Computed values

Crystal, Symmetry, System, experimental value, Functional, Remark, Result
In3CuNiPdY3, "P-6, no. 174", -, -, DFT-r2SCAN, -, density of states within about 0.2 eV of the Fermi level 0.681 states/eV per atom
ordered Sn1.5Si1.5C4, "R3m, no. 160", under an applied pressure of 1.5 GPa, -, DFT-PBEsol, -, calculated band gap 0.00 eV
Zn2HgBeS3Se, "Cm, no. 8", -, -, vdW-DF-cx, -, calculated smallest direct gap 1.099 eV
Co-Pb compound Co2Pb5, "R-3m, no. 166", -, -, MACE-MPA-0 (machine-learned potential), -, lowest optical phonon at the zone centre (negative if imaginary) 51.52 cm⁻¹
Zr3AlN, Cmcm, -1.5% uniaxial strain along [001], -, DFT-r2SCAN, -, "density of states within about 0.2 eV of the Fermi level 0.539 states/eV per atom; energy relative to the unstrained cell 2.698 meV/atom; uniaxial stress, positive in tension -3.374 GPa"
Mg2Cd3S3Te2, "I-4m2, no. 119", -, -, PET-OMAD-S (machine-learned potential), without LO-TO splitting, top optical phonon 319 cm⁻¹
As2O3, "R3m, no. 160", uniaxially strained by -1% along [1-100], -, SCAN+rVV10, -, "hole mass (harmonic mean over directions) 1.047 m_e; energy relative to the unstrained cell 0.770 meV/atom; uniaxial stress, positive in tension -1.287 GPa"
CoFePtNi, P4mm, -, "CoFePtNi (alloy, Fm-3m): saturation moment per atom = 1.452 μB (50 K, isothermal magnetization)", DFT-r2SCAN, -, net moment 1.56 μB per atom
In2STe2, "P2/m, no. 10", -, -, HSE06+D3(BJ), -, calculated band gap 0.00 eV
Al4In2N5Sb, "P3m1, no. 156", -, -, MACE-MPA-0 (machine-learned potential), -, energy of formation -0.61 eV per atom
Ni-Al compound NiAl, "P2_13, no. 198", -, NiAl (Pm-3m): volume = 11.96 Å³/atom (diffraction), DFT-r2SCAN, -, volume 12.0 Å³ per atom
BaEu2Cu6Al3, C2/m, +1.2% biaxial strain in the (010) plane, -, DFT-HSE06, -, density of states within about 0.4 eV of the Fermi level 0.424 states/eV per atom; spin polarisation near the Fermi level -0.24 %; largest spin moment on one atom 6.969 μB